Co2 Ni1 Pt1 Zr8 [P422] by MS-PBEl => average volume per atom 18.7 Å^3/atom
SnWMoTe6 [Cm] by optB88-vdW => average volume per atom 28.6 Å^3/atom
AlNi [R-3m] by HSE06 => average volume per atom 12.3 Å^3/atom [experiment: AlNi (Pm-3m): volume 11.96 Å³/atom (diffraction)]
ordered Mo0.5W0.5Au4 [Cmmm] by HSE03 => average volume per atom 17.0 Å^3/atom
Al3 La2 Pt1 [R-3m], external pressure of 0.5 GPa by GGA-PBEsol => average volume per atom 20.5 Å^3/atom
ordered TaW0.5Mo0.5 [P4mm] by TM => average volume per atom 16.7 Å^3/atom
C1 Sc3 Si1 [Pm-3m] by MACE-MPA-0 (machine-learned potential) => average volume per atom 17.2 Å^3/atom
Ag2 Cd1 Ge1 Se2 Te2 [C2], +0.75% isotropic strain within the (100) plane by PET-OMAD-S (machine-learned potential) => average volume per atom 28.5 Å^3/atom
RbCeS2 [R-3m] by optB86b-vdW => average volume per atom 29.1 Å^3/atom [experiment: volume 29.77 Å³/atom (293 K, diffraction)]
C1 Ge3 Sn4 [P3m1] by HSE06 => average volume per atom 25.3 Å^3/atom
SrZn2AlSi [Imm2] by HSE06 => average volume per atom 19.9 Å^3/atom
W2CrSe4Te2 [P3m1], -2.4% uniaxial strain along [0001] by rVV10 (remark: not the ground state; doubtful) => average volume per atom 22.6 Å^3/atom
Pd1 Pt1 Zn10 [C2/m] by BEEF-vdW => average volume per atom 14.9 Å^3/atom
BaCu2O2 [I41/amd], at 9 GPa by GGA-PBEsol => average volume per atom 14.5 Å^3/atom [experiment: BaCu2O2 (I41/amd) at ambient pressure: volume 16.48 Å³/atom (diffraction)]
ScAgPtZn [F-43m] by PET-OMat-S (machine-learned potential) => average volume per atom 17.0 Å^3/atom
Ga1 In1 O7 Zn4 [P63/mmc], [1-100] axis strained uniaxially by +1% by PET-OMat-S (machine-learned potential) => average volume per atom 12.4 Å^3/atom
Ru2 Sc3 Zn1 [P4/mmm] by optPBE-vdW => average volume per atom 17.4 Å^3/atom
Rb2S [P42/mnm] by GGA-PBEsol => average volume per atom 45.8 Å^3/atom [experiment: Rb2S (Fm-3m): volume 37.31 Å³/atom (diffraction)]
Ga3 Mg2 Si1 Y6 [I4mm] by MS-B86bl => average volume per atom 24.2 Å^3/atom
Al1 As2 B1 [R3m], external pressure of 10 GPa by r²SCAN => average volume per atom 16.6 Å^3/atom
Au2 Ca1 Mg2 [I4/mmm] by MS0 => average volume per atom 22.2 Å^3/atom
BaSrAuAs [F-43m] by r2SCAN+rVV10 => average volume per atom 29.2 Å^3/atom
Al4 Mo1 Nb1 Ti2 [Pmmm] by GGA-PBEsol => average volume per atom 15.6 Å^3/atom
BaScAgS2Se [Cmcm] by GGA-PBEsol => average volume per atom 23.0 Å^3/atom
B1 C4 Cu1 N4 [P-43m] by PET-OMAD-S (machine-learned potential) => average volume per atom 15.5 Å^3/atom
Hf1 O4 Sn1 [Pmmm] by GGA-PBEsol => average volume per atom 12.4 Å^3/atom
ordered SnSe0.25Te0.75 [R-3m] by r²SCAN => average volume per atom 31.0 Å^3/atom
Rh2 Ru1 Ta1 [P4/mmm] by GGA-PBEsol => average volume per atom 14.2 Å^3/atom
Cd1 Sn1 Te2 [R-3m] by PET-OMAD-S (machine-learned potential) => average volume per atom 28.8 Å^3/atom
C3 Ge1 Si4 [Pmm2] by PET-MAD-S 1.6 (machine-learned potential) => average volume per atom 12.3 Å^3/atom
Te2 Ti1 [P63mc] by HSE06+D3(BJ) => average volume per atom 24.9 Å^3/atom [experiment: Te2 Ti1 (P-3m1): volume 26.76 Å³/atom (diffraction)]
S3 Se2 Te1 Ti3 [R3], external pressure of 1.5 GPa by r2SCAN+D3(BJ) => average volume per atom 20.6 Å^3/atom